According to rVV10, a free-standing 2D crystal of orthorhombic germanium selenide (1-layer slab) has a conduction band minimum below the vacuum level of 3.6 eV. As measured, GeSe (Pnma) has an electron affinity of 4.27 eV (ionisation energy less the band gap). According to PBE+D3(BJ), a free-standing 2D crystal of In₂GaSe₃ in P1, #1 (1-layer slab) has a conduction band minimum below the vacuum level of 4.2 eV. According to DFT (PBE), zinc-blende silicon carbide(110) surface (slab thickness 6.2 Å, H-passivated) has a conduction band minimum below the vacuum level of 2.7 eV. At the HSE06 hybrid DFT level, pyrite-type platinum diphosphide(001) surface (11.4-Å-thick slab) (remark: doubtful: the step to a band edge, which was taken from another method's bands, may not hold here) shows a conduction band minimum below the vacuum level of 5.2 eV. At the TPSS level, the (110) surface of In4Se3 in Pnnm (9.3 Å film) shows a conduction band minimum below the vacuum level of 4.3 eV. At the DFT (PBE) level, auric oxide(010) surface in Fdd2, #43 (9.7-Å-thick slab) shows a conduction band minimum below the vacuum level of 6.3 eV. According to PBE+D3(BJ), a free-standing 2D crystal of MnBi₂Se₂Te₂ in R3m, #160 (2 monolayers) (remark: doubtful) has a conduction band minimum below the vacuum level of 3.8 eV. At the DFT-LDA level, aluminum oxide(112̄0) surface in R3m, #160 (9.1-Å-thick slab) shows a conduction band minimum below the vacuum level of 3.6 eV. Measurements on Al2O3 (phase not stated) find an electron affinity of 1 eV. At the MS2 level, a sheet of WTe2 (under -0.75% of biaxial strain in its plane) shows a conduction band minimum below the vacuum level of 3.6 eV. According to DFT (PBEsol), ordered K₀.₅Na₀.₅H(110) surface in P4/mmm, #123 (7.7-Å-thick slab) has a conduction band minimum below the vacuum level of 1.1 eV. According to r2SCAN meta-GGA, BiInAsSb(112̄0) surface in R3m, #160 (4.1-Å-thick slab) has a conduction band minimum below the vacuum level of 4.2 eV. According to PBE+D3, cubic rubidium selenide(110) surface (23.0-Å-thick slab) has a conduction band minimum below the vacuum level of 1.8 eV. At the DFT (PBE) level, LaSi₂NbO₈(100) surface in I4̄m2, #119 (6.9-Å-thick slab) shows a conduction band minimum below the vacuum level of 4.5 eV. At the r2SCAN meta-GGA level, ordered Ga₀.₅Al₁.₅O₃(112̄0) surface in R3̄, #148 (4.9-Å-thick slab) shows a conduction band minimum below the vacuum level of 3.6 eV. According to r2SCAN meta-GGA, SnSi₂Ge₃(010) surface in Imm2, #44 (slab thickness 6.1 Å, H-passivated) has a conduction band minimum below the vacuum level of 3.1 eV. According to rev-vdW-DF2, a sheet of Mo2Te3S in Cm (1 layer) (remark: doubtful) has a conduction band minimum below the vacuum level of 3.8 eV.